DFT results

Au5NiP in #123 / HSE06 / V/N: 17 Å^3/atom
ordered Cd0.125Zn0.875Te in #156 / HSE06 / V/N: 30 Å^3/atom
Hf2Nb2WC5 in #160, R3m configuration, 30% heteroatomic pairs / PBEsol / V/N: 11 Å^3/atom
SrPt2O6 in #162 / r²SCAN / V/N: 14 Å^3/atom
ordered AlP0.4As0.6 in #119, external pressure of 1 GPa / GFN1-xTB (tight binding) / V/N: 21 Å^3/atom
VRu in #74 / PBEsol / V/N: 13 Å^3/atom; vs experiment: VRu (Pm-3m): volume 13.37 Å³/atom (diffraction)
CoPtNi2Si4 in Pm, +1% uniaxial strain along [100] / r²SCAN / V/N: 13 Å^3/atom
HfPd2In in P4/mmm, +1.5% uniaxial strain along [100] / PET-OMat-S (machine-learned potential) / V/N: 19 Å^3/atom
CuAg3Cd2Ge2S2Te6 in #1, external pressure of 2 GPa / HSE06 / V/N: 28 Å^3/atom
UCu2Ge2 in #129 / PBEsol / V/N: 16 Å^3/atom
KCo2Se2 in #139 / PET-OMat-S (machine-learned potential) / V/N: 20 Å^3/atom
IrGa in #194 / r²SCAN / V/N: 16 Å^3/atom; vs experiment: IrGa (Pm-3m): volume 13.55 Å³/atom (diffraction)
Au5In2Sn2 in #164, external pressure of 0.5 GPa / BEEF-vdW / V/N: 24 Å^3/atom
VSn2Se6 in #162 / rVV10 (remark: not the ground state; doubtful) / V/N: 25 Å^3/atom
Nb2MoGe2Si4 in #5, external pressure of 6 GPa / rVV10 / V/N: 15 Å^3/atom
Pb7SSe5Te in #160, ε_[0001] = -1.5%, uniaxial / PET-OMat-S (machine-learned potential) / V/N: 30 Å^3/atom